## BaZrRhAl in F-43m, cubic
PET-OMat-S (machine-learned potential) results
volume per atom: 21.5 Å^3/atom

## corundum V₂O₃ in R-3c, rhombohedral
optB88-vdW+U results
net magnetic moment μ: 0.80 μ_B/atom

## Hg2Zn2Se3Te in Cm, +1.2% biaxial strain in the (001) plane
r2SCAN results
unit-cell parameter a: 14.34 Å
cell length b: 4.316 Å
lattice parameter c: 7.289 Å
theoretical density: 6.725 g/cc
mean nearest-neighbour distance: 2.535 Å
shortest center-to-vertex distance in the Se coordination polyhedron: 2.442 Å

## PSe₂S₃F in P1, triclinic
HISS results
calculated VBM–CBM gap: 2.08 eV

## SrCaLa₂Cu in P4/mmm, tetragonal
r²SCAN+SOC results
electronic density of states near the Fermi level (within about 0.2 eV): 1.654 states/eV per atom

## SrRhNiGa₂ in I-4m2, tetragonal
PET-OMat-S (machine-learned potential) results
lowest zone-center optical phonon frequency (negative if imaginary): 104.3 cm⁻¹

## Ba₂LaS₃ in P-3m1, trigonal
LDA results
electronic density of states near the Fermi level (within about 0.2 eV): 0.316 states/eV per atom

## HfAuCu₄ in F-43m, cubic, at 4 GPa
PET-OMat-S (machine-learned potential) results
volume per atom: 13.5 Å^3/atom

## Ca2AuMg in P4/mmm
MACE-MPA-0 (machine-learned potential) results
B0: 30 GPa

## Sc₂InAl₂N₅ in C2/m, monoclinic, +2% biaxial strain in the (001) plane, other dimensions held
PBEsol results
remark: without LO-TO splitting
ω_max(Γ): 686 cm⁻¹

## IrN₂ in P2₁/c, monoclinic, +1.2% biaxial strain in the (010) plane
r²SCAN+D3(BJ)-ATM results
strain energy: 7.441 meV per atom
⟨σ∥⟩ (tension positive): 10.61 GPa

## WMoSiGe₃ in Cm, monoclinic, +1% uniaxial strain along [100]
r2SCAN results
unit-cell parameter a: 8.824 Å
cell length b: 3.284 Å
lattice parameter c: 6.593 Å
theoretical density: 9.883 g/cc
mean nearest-neighbour distance: 2.643 Å
shortest center-to-vertex distance in the Ge coordination polyhedron: 2.626 Å

## ZnCdSSe in Cm, monoclinic
vdW-DF2 results
enthalpy of mixing ΔH_mix from the Cm end members Cd₂SSe and Zn₂SSe: 8.860 meV per atom

## AlGaS3 in Cc
r²SCAN+D3(BJ)-ATM results
remark: doubtful: it includes the strain energy of another functional's geometry
enthalpy of mixing ΔH_mix from the Cc end members Ga₂S₃ and Al₂S₃: 2.316 meV per atom

## GeGa₂O₄ in Ama2, orthorhombic, -1% biaxial strain in the (010) plane
LDA results
calculated VBM–CBM gap: 3.31 eV

## KRbAg₂ZrTe₄ in P2, monoclinic
PBEsol results
direction-averaged hole mass mh (harmonic mean): 0.594 m_0
Voigt–Reuss–Hill shear modulus: 10.29 GPa
E_Hill: 26.76 GPa
polycrystalline Poisson's ratio ν (Hill average): 0.300
vL (polycrystal): 2.615 km s⁻¹

## Hf₂PbAs₃ in P-4m2, tetragonal
r2SCAN results
electronic density of states near the Fermi level (within about 0.4 eV): 0.395 states/eV per atom
highest zone-center phonon frequency of the computed cell: 221.5 cm⁻¹

## In₄GaN₅ in Imm2, orthorhombic
sX-LDA results
calculated VBM–CBM gap: 0.41 eV
measured: Ga0.2In0.8N (alloy, P63mc): band gap = 0.98 eV (film, 10 K, photoluminescence)

## SiP in I4mm
HISS results
calculated VBM–CBM gap: 0.00 eV
measured: SiP (Cmc21): band gap = 1.71 eV

## Y₂GaTe in R-3m, rhombohedral
PBEsol results
volume per atom: 26.4 Å^3/atom

## Ca₂AgIn in P4/mmm, tetragonal
PET-OMat-S (machine-learned potential) results
remark: without LO-TO splitting
ω_max(Γ): 160 cm⁻¹

## W₄SeS₃Te₄ in Cm, monoclinic
LDA results
calculated VBM–CBM gap: 0.93 eV

## Li₄NCl in R-3m, rhombohedral, -0.5% biaxial strain in the (0001) plane
PBEsol results
remark: without LO-TO splitting
ω_max(Γ): 616 cm⁻¹

## KCaBr₃ in Cmcm, orthorhombic, -0.75% biaxial strain in the (001) plane
HSE06 results
calculated VBM–CBM gap: 5.67 eV